Rb3La2Ta3O12 [R3m] by r²SCAN => net magnetization 0.00 μB per atom
CaBeF4 [I41/amd] by PBE0 => enthalpy of formation -3.79 eV atom⁻¹
K4CuHgO4 [Imma] by r2SCAN+rVV10 (remark: the magnetic order is undecided) => net magnetization 0.08 μB per atom
LiCoPdF6 [P-31c] by r²SCAN => largest atomic magnetic moment 1.39 μ_B, μ0M 0.00 T, E(lowest non-FM order) − E(FM) -135.5 meV per magnetic atom
Tl2PbGeSe4 [I-42m] by r2SCANh => theoretical band-gap energy 1.59 eV
Li8Co3S8 [R3m] by r²SCAN (remark: the magnetic order is undecided) => largest atomic magnetic moment 2.37 μ_B, μ0M 0.00 T, magnitude of the spin polarisation P at the Fermi energy 0.0 %, E(lowest non-FM order) − E(FM) -96 meV per magnetic atom
TlSnIrBr6 [R3] by HSE06 => theoretical smallest valence-to-conduction band separation at the same k-point 2.79 eV
TlMnCrF6 [F-43m] by PBE => enthalpy of formation -2.36 eV atom⁻¹
LaLuBi [I4/mmm] by r2SCAN+rVV10 (remark: the magnetic order is undecided) => largest atomic magnetic moment 0.34 μ_B, μ0M 0.00 T, magnitude of the spin polarisation P at the Fermi energy 0.0 %, E(lowest non-FM order) − E(FM) -3 meV per magnetic atom
aluminium orthophosphate [C222] by HSE06 => enthalpy of formation -2.76 eV atom⁻¹; vs lab value: AlPO4 (phase not stated): formation enthalpy = -1733.8 kJ/mol (single crystal, 298 K)
NbNS [Pmmn] by r2SCAN+rVV10 => D_calc 4.45 g/cm³, signed distance to the hull of all other phases (positive above) 69 meV/atom, E_coh per atom 5.94 eV atom⁻¹
TiMoC2 [P63/mmc], spin polarisation off by r²SCAN => D_calc 6.91 g/cm³, E_coh per atom 7.01 eV atom⁻¹, DOS at the Fermi level 0.081 per eV per atom
Ca2TaN3 [Cmc21] by PBE => D_calc 5.08 g/cm³, E_coh per atom 5.89 eV atom⁻¹
BiOsSe [P21/c] by r²SCAN => theoretical band-gap energy 0.71 eV
CaAgSb [P63mc] by the learned potential PET-MAD, at its own relaxed structure and not DFT's => volume after relaxation with a machine-learning potential only 25.21 Å³ per atom, formation energy from geometry optimization with a machine learning interatomic potential alone -0.797 eV atom⁻¹, ML-predicted energy above hull at the ML-relaxed geometry 12 meV/atom
CsNbMo2S3 [P21/m] by r2SCAN+rVV10 => bulk modulus K 36 GPa
alpha-Fe2O3 [R-3c] by r2SCAN+U => maximum altermagnetic splitting ΔE_max 0.42 eV, energy by which the lowest altermagnetic ordering is favored over its best non-AM competitor 82.8 meV per magnetic atom
Tl3SbS3 [R3m] by HSEsol => theoretical smallest valence-to-conduction band separation at the same k-point 1.04 eV, theoretical fundamental gap including spin–orbit effects 0.86 eV, D_calc 7.18 g/cm³, signed distance to the hull of all other phases (positive above) 52 meV/atom; vs lab value: band gap = 1.78 eV (optical spectroscopy)
LiGaSi2O6 [Cc] by r²SCAN => V/N 18.2 Å³ per atom; vs lab value: LiGaSi2O6 (P21/c): volume = 10.08 Å³/atom (273 K, diffraction)
CuMn2InTe4 [I-42m] by HSE06 => theoretical smallest valence-to-conduction band separation at the same k-point 1.84 eV
KTiF4 [Cmcm] by r2SCAN+rVV10 => largest atomic magnetic moment 0.68 μ_B, μ0M 0.00 T, E(lowest non-FM order) − E(FM) -28 meV per magnetic atom
Mg2CrNbO6 [R3] by HSE06 => theoretical band-gap energy 4.10 eV
Fe2SnBr8 [C2/m] by r2SCAN+U+rVV10 => V/N 32.9 Å³ per atom
Cu3Fe5S8 [Pmc21] by r2SCAN linear response, mean field => mean-field T_N from linear-response exchange constants 1411 K